DFT (r2SCAN) gives the (100) surface of CaO2 [Pna21] (14.0 Å film) an E_vac − E_CBM of 1.19 eV.
hybrid DFT (HSE06) gives the (11-20) surface of Ag6TeO6 [R-3] (5.1 Å film) a computed bandgap energy of 1.05 eV.
rev-vdW-DF2 gives the VPt₄Pd₂(110) surface [C2/m] (7.0 Å film) a density of states N(E) averaged over approximately EF ± 0.2 eV of 0.669 states/eV per atom.
HSEsol predicts that Ra₂TeF₂ [I4/mmm] has a computed bandgap energy of 3.14 eV.
In experiments on RbO3 (P21/c), a = 6.429, b = 6.008, c = 8.741 Å (248 K, Guinier X-ray powder diffraction, on the paper's own axes). DFT-PBEsol gives RbO₃ [P2₁/c] a lattice parameter a of 6.579 angstrom, a unit cell dimension b of 5.656 angstrom, a c of 8.866 angstrom, a mass per unit volume of 3.200 g/cm3, a ⟨dNN⟩ of 1.738 angstrom and a conventional unit cell angle β of 122.9 degrees.
r2SCAN+D3(BJ) predicts that the (100) surface of RbLiWO4 [I-4] (5.8 Å film) has an E_vac − E_CBM of 1.42 eV.
r2SCAN+SOC gives the CuInSn(11-20) surface [R-3m] (6.7 Å film) a density of states N(E) averaged over approximately EF ± 0.2 eV of 0.469 states/eV per atom.
PET-MAD-S 1.6 (machine-learned potential) gives Cu4SiGeTe6 [Cm] a Hill-averaged shear modulus GH of 23.18 GPa, a Young's modulus (Voigt–Reuss–Hill average) of 60.93 GPa, a maximum zone-centre phonon frequency ω_max of the modelled cell of 337.2 1/cm, an energy of mixing ΔE_mix (reference states: Cu₂GeTe₃ and Cu₂SiTe₃, both in space group Imm2) of -0.887 meV atom⁻¹, a Hill-averaged Poisson ratio of 0.314 and a polycrystalline longitudinal sound velocity of 3.825 km/s.
BEEF-vdW gives ordered Ba₀.₅Sr₀.₅CuGe₃ [Amm2] a cell volume per atom of 21.6 Å³/atom.
DFT (r2SCAN) predicts that neutral Vac_Ti in TiNb₂ [I4/mmm] (27-atom cell) has a density of states N(E) averaged over approximately EF ± 0.4 eV of 1.404 states/eV per atom.
DFT-PBEsol gives Fe₆MnCo₂ [R-3] a net spin moment of 2.12 μB/atom.
rev-vdW-DF2 predicts that Mo_W (site 4 of 4) in NbW₇ [P4/mmm] (1 in 28) has a density of states N(E) averaged over approximately EF ± 0.4 eV of 0.420 states/eV per atom.
r2SCAN+D3(BJ)-ATM predicts that the (100) surface of Pt7AlGe2 [I4/mmm] (6.0 Å film) has a surface energy of 1.89 J/m2.
mBEEF predicts that Pb_Sb in ordered HfSb₀.₂₅As₀.₅P₀.₂₅ [P-6m2] (1 in 4) has a density of states N(E) averaged over approximately EF ± 0.4 eV of 0.308 states/eV per atom.
hybrid DFT (HSE06) gives the ordered Rb₀.₄Na₀.₆Br(010) surface [C2/m] (4.5 Å film) a surface energy of 0.14 J/m2.
DFT-PBEsol predicts that a (001) film of DyTiGe (about 8 Å thick, with Lu for the outermost Dy) has a density of states N(E) averaged over approximately EF ± 0.2 eV of 0.765 states/eV per atom.
hybrid DFT (HSE06) predicts that the (110) surface of PtPdTe4 [C2/m] (4.0 Å film) has a computed bandgap energy of 0.00 eV.
PET-MAD-S 1.6 (machine-learned potential) gives LaPt₄ [I4/mmm] a single-crystal elastic constant C11 of 219.6 GPa, a single-crystal elastic constant C12 of 149.1 GPa, a single-crystal elastic constant C13 of 117.5 GPa, a single-crystal elastic constant C33 of 173.7 GPa, a single-crystal elastic constant C44 of -39.32 GPa and a maximum zone-centre phonon frequency ω_max of the modelled cell of 196.6 1/cm.
hybrid DFT (HSE06) gives Si substituting for As (site 2 of 5) in In2Al8As5Sb5 [P1] (1 in 10) a computed largest energy gap near the Fermi level of 0.960 eV and a computed E_LUMO − E_HOMO of 0.000 eV.
hybrid DFT (HSE06) predicts that LiCdInSe3 [Cm] has a computed largest energy gap near the Fermi level of 2.007 eV and a computed E_LUMO − E_HOMO of 2.007 eV.
DFT (r2SCAN) predicts that the Pd₂PtSn₂(100) surface [Cmc2₁] (6.5 Å film) (remark: doubtful) has a density of states N(E) averaged over approximately EF ± 0.2 eV of 0.373 states/eV per atom.
DFT (r2SCAN) predicts that the CsAu₂P(010) surface [Cmcm] (14.4 Å film) has an E_vac − E_CBM of 2.02 eV.
hybrid DFT (HSE06) predicts that Zr substituting for Hf (6-fold site) in Hf5IrGa2 [Fmmm] (1 in 20) has a density of states N(E) averaged over approximately EF ± 0.4 eV of 0.794 states/eV per atom.
hybrid DFT (HSE06) gives a (10-11) film of Co₅Te₆ (about 11 Å thick, with Se for the outermost Te) a density of states N(E) averaged over approximately EF ± 0.2 eV of 0.353 states/eV per atom.